Simulation summary

We ran revTPSS on V2GeO [Cmmm] and found that its density of states within about 0.2 eV of the Fermi energy is 0.655 states/eV per atom.
We ran rSCAN on WTa2Ge6 [C222] (uniaxial strain ∥ [100]: -4.5%, transverse dimensions constant) and found that its calculated band gap is 0.00 eV.
We ran vdW-DF-cx on Hf5Se7Te3 [P3m1] (+1.12% shear strain between [11-20] and [0001]) and found that its density of states within about 0.4 eV of the Fermi energy is 0.176 states/eV per atom.
We ran DFT-PBEsol on Al5InP2As4 [Pmm2] and found that its maximum first-shell bond length around indium is 2.588 Å.
We ran DFT-PBEsol on Mn [Fmmm] (at a pressure of 5 GPa) and found that its net magnetic moment μ is 0.00 μB per atom.
We ran r2SCAN+rVV10 on β-SnSe [Cmcm] (+1.6% biaxial strain in the (010) plane) and found that its V/N is 27.3 Å3/atom. In the lab, unstrained SnSe (Fm-3m) shows a volume of 27.27 Å³/atom (diffraction).
When α-PbCsI3 [Pm-3m] (at a pressure of 4 GPa) is calculated with PW91, the calculated band gap is 0.80 eV.
When cubic Laves phase Co2Lu [Fd-3m] is calculated with DFT-PBEsol, the V/N is 14.0 Å3/atom. Measurements on it find a volume of 15.06 Å³/atom (diffraction).
When zinc-blende AlSb is calculated with DFT-PBE (remark: doubtful: it includes the strain energy of another functional's geometry), the formation enthalpy is -0.18 eV per atom. In the lab, it shows a formation enthalpy of -50.4 kJ/mol (298 K, tabulated standard enthalpy).
We ran hybrid DFT (HSE06) on SrO [P4/nmm] and found that its calculated direct gap Eg,dir is 4.718 eV. Experimentally, SrO (phase not stated) has a smallest direct gap of 5.79 eV (2 K, at X).
When TaFeO4 [P21/c] (-1.2% uniaxial strain parallel to [100]) is calculated with DFT-PBE, the a is 5.553 Å, the b lattice parameter is 4.775 Å, the c is 5.616 Å, the crystallographic density Dx is 7.343 g/cm³, the mean NN distance is 1.993 Å and the shortest center-to-vertex distance in the Fe coordination polyhedron is 2.024 Å.
When zinc-blende GaP is calculated with LDA (VWN), the calculated direct gap Eg,dir is 1.359 eV. In experiments on it, the smallest direct gap is 2.78 eV (zincblende, 300 K).